{"formula": "strontium magnesium fluoride", "sg": "Cmc21", "case": "substitutional lithium on the magnesium site (Li(Mg)), 1 of 4 replaced", "xc": "GGA-PBE", "unit-cell edge length a [Å]": 3.975, "b-axis lattice constant [Å]": 14.63, "c-axis length [Å]": 5.702, "mean dopant-site bond length (CN = 6) [Å]": 2.055, "relative change in volume per atom [%]": -0.665}
{"formula": "cinnabar mercury telluride", "case": "substitutional indium on the mercury site (In(Hg)), 1 of 12 replaced", "xc": "GGA-PBE", "unit-cell edge length a [Å]": 4.680, "c-axis length [Å]": 10.61, "mean dopant-site bond length (CN = 2) [Å]": 2.884, "relative change in volume per atom [%]": -1.811}
{"formula": "TlI", "sg": "Cmcm", "xc": "rev-vdW-DF2", "unit-cell edge length a [Å]": 4.588, "b-axis lattice constant [Å]": 12.95, "c-axis length [Å]": 5.258, "mass density [g/cm^3]": 7.044, "average nearest-neighbor distance [Å]": 3.344, "mean layer spacing [Å]": 6.476, "measured": "a = 4.582, b = 12.92, c = 5.251 Å (diffraction, on the paper's own axes), density 7.056 g/cm³"}
{"formula": "tetragonal LaC2", "sg": "I4/mmm", "xc": "GGA-PBE", "unit-cell edge length a [Å]": 3.948, "c-axis length [Å]": 6.574, "mass density [g/cm^3]": 5.282, "average nearest-neighbor distance [Å]": 1.743, "shortest interatomic distance d_min [Å]": 1.295, "measured": "a = 3.939, c = 6.579 Å, density 5.35 g/cm³ (α, tetragonal, X-ray)"}
{"formula": "sodium manganese dioxide", "sg": "P2/c", "case": "substitutional cadmium on the sodium site (Cd(Na)), 1 of 8 replaced", "xc": "GGA-PBE", "unit-cell edge length a [Å]": 2.891, "b-axis lattice constant [Å]": 6.370, "c-axis length [Å]": 5.689, "mean dopant-site bond length (CN = 6) [Å]": 2.369, "relative change in volume per atom [%]": 1.347}
{"formula": "ordered ZrS0.5Se1.5", "sg": "P3m1", "xc": "rev-vdW-DF2", "unit-cell edge length a [Å]": 3.745, "c-axis length [Å]": 12.11}
{"formula": "ordered Hf0.75Ti0.25Se2", "sg": "C2/m", "xc": "PBE+D3(BJ)", "unit-cell edge length a [Å]": 13.63, "b-axis lattice constant [Å]": 3.668, "c-axis length [Å]": 12.68, "mass density [g/cm^3]": 7.192, "average nearest-neighbor distance [Å]": 2.621, "conventional unit cell angle β [deg]": 117.8}
{"formula": "Ga3In3Se2Te4", "sg": "Cm", "xc": "r2SCAN+D3(BJ)", "unit-cell edge length a [Å]": 18.30, "b-axis lattice constant [Å]": 4.085, "c-axis length [Å]": 10.64}
{"formula": "MoTiN2", "sg": "P-3m1", "case": "+0.5% biaxial strain in the (0001) plane", "xc": "GGA-PBE", "unit-cell edge length a [Å]": 2.879, "c-axis length [Å]": 5.559}
{"formula": "rock-salt ScN", "sg": "Fm-3m", "case": "Ti substituting for Sc, 3.7% Ti", "xc": "GGA-PBE", "unit-cell edge length a [Å]": 4.505, "mean dopant-site bond length (CN = 6) [Å]": 2.170, "relative change in volume per atom [%]": -0.868}
{"formula": "ordered MoS1.5Se0.5", "sg": "P21/m", "case": "substitutional chlorine on the selenium site (Cl(Se)), 1 of 4 replaced", "xc": "r2SCAN+D3(BJ)", "unit-cell edge length a [Å]": 5.545, "b-axis lattice constant [Å]": 3.197, "c-axis length [Å]": 12.49, "mean dopant-site bond length (CN = 3) [Å]": 2.530, "relative change in volume per atom [%]": -0.578}
{"formula": "Ti2CuAl", "sg": "Cmmm", "xc": "GGA-PBEsol", "unit-cell edge length a [Å]": 5.324, "b-axis lattice constant [Å]": 7.735, "c-axis length [Å]": 2.867}
{"formula": "Sn4S3Se", "sg": "Imm2", "xc": "rev-vdW-DF2", "unit-cell edge length a [Å]": 4.134, "b-axis lattice constant [Å]": 8.292, "c-axis length [Å]": 11.60}
{"formula": "RuO2", "sg": "Pa-3", "case": "H substituting for O, 1 in 16", "xc": "GGA-PBEsol", "unit-cell edge length a [Å]": 4.809, "mean dopant-site bond length (CN = 3) [Å]": 1.973, "relative change in volume per atom [%]": -0.507}
{"formula": "Cu2Ni", "sg": "Immm", "xc": "r²SCAN", "unit-cell edge length a [Å]": 2.497, "b-axis lattice constant [Å]": 3.534, "c-axis length [Å]": 7.499}
{"formula": "CsSbF6", "sg": "R-3", "xc": "r²SCAN", "remark": "doubtful", "unit-cell edge length a [Å]": 7.823, "c-axis length [Å]": 8.047, "measured": "a = 7.904, c = 8.261 Å (diffraction)"}
{"formula": "Cu3AlIn2O6", "sg": "C2/m", "xc": "GGA-PBEsol", "unit-cell edge length a [Å]": 5.463, "b-axis lattice constant [Å]": 9.485, "c-axis length [Å]": 5.991, "mass density [g/cm^3]": 6.109, "average nearest-neighbor distance [Å]": 1.895, "conventional unit cell angle β [deg]": 107.9}
{"formula": "TiZrHfSe6", "sg": "Cm", "xc": "PBE+D3(BJ)", "unit-cell edge length a [Å]": 18.97, "b-axis lattice constant [Å]": 3.651, "c-axis length [Å]": 5.973, "mass density [g/cm^3]": 6.355, "average nearest-neighbor distance [Å]": 2.609, "conventional unit cell angle β [deg]": 90.09}
{"formula": "Zn5S2Se2Te", "sg": "Imm2", "case": "substitutional antimony on the selenium site (Sb(Se)) (site 2 of 2), 1 of 6 replaced", "xc": "GGA-PBEsol", "unit-cell edge length a [Å]": 3.975, "b-axis lattice constant [Å]": 3.966, "c-axis length [Å]": 28.43, "mean dopant-site bond length (CN = 4) [Å]": 2.543, "relative change in volume per atom [%]": 1.529}
{"formula": "NbSiC2", "sg": "P3m1", "case": "substitutional phosphorus on the carbon site (P(C)) (site 5 of 6), 1 of 18 replaced", "xc": "r²SCAN", "unit-cell edge length a [Å]": 3.240, "c-axis length [Å]": 16.58, "mean dopant-site bond length (CN = 4) [Å]": 2.233, "relative change in volume per atom [%]": 2.899}
{"formula": "MoMn", "sg": "Cmmm", "xc": "GGA-PBEsol", "unit-cell edge length a [Å]": 3.070, "b-axis lattice constant [Å]": 4.227, "c-axis length [Å]": 4.077, "mass density [g/cm^3]": 9.469, "average nearest-neighbor distance [Å]": 2.552, "shortest interatomic distance d_min [Å]": 2.552}
{"formula": "Sc2YN3", "sg": "I4/mmm", "xc": "DFT-LDA", "unit-cell edge length a [Å]": 3.248, "c-axis length [Å]": 13.69, "mass density [g/cm^3]": 5.079, "average nearest-neighbor distance [Å]": 2.198, "average distance between Y and its 6 nearest neighbours [Å]": 2.317}
{"formula": "germanium selenide", "sg": "Pnma", "case": "+2% biaxial strain in the (100) plane", "xc": "rVV10", "unit-cell edge length a [Å]": 11.19, "b-axis lattice constant [Å]": 4.030, "c-axis length [Å]": 4.575, "measured": "GeSe (Pnma): a = 10.79, b = 3.82, c = 4.38 Å (diffraction, on the paper's own axes)"}
{"formula": "LaTaO4", "sg": "C2/m", "xc": "GGA-PBEsol", "unit-cell edge length a [Å]": 13.95, "b-axis lattice constant [Å]": 3.998, "c-axis length [Å]": 7.372, "mass density [g/cm^3]": 6.437, "average nearest-neighbor distance [Å]": 1.999, "conventional unit cell angle β [deg]": 105.6}